First-principles data

Calculations on CuAlTeS in #9 with a learned potential, at 300 K with vibrations, on a structure that the potential relaxed and DFT didn't yield a finite-temperature volume V at room temperature (MLIP, vibrations included) of 22.48 Å³/atom.
Calculations on Ti2PdCu2 in #129 with a learned potential, at 300 K with vibrations, on a structure that the potential relaxed and DFT didn't yield a finite-temperature volume V at room temperature (MLIP, vibrations included) of 14.37 Å³/atom.
With a learned potential, at 300 K with vibrations, on a structure that the potential relaxed and DFT didn't, we obtain for beta-NaFeO2-type MgSiN2 a finite-temperature volume V at room temperature (MLIP, vibrations included) of 10.63 Å³/atom.
With a learned potential, at 300 K with vibrations, on a structure that the potential relaxed and DFT didn't, we obtain for D022 TaNi3 a finite-temperature volume V at room temperature (MLIP, vibrations included) of 12.19 Å³/atom. Measurements on it find a volume of 12.26 Å³/atom (diffraction).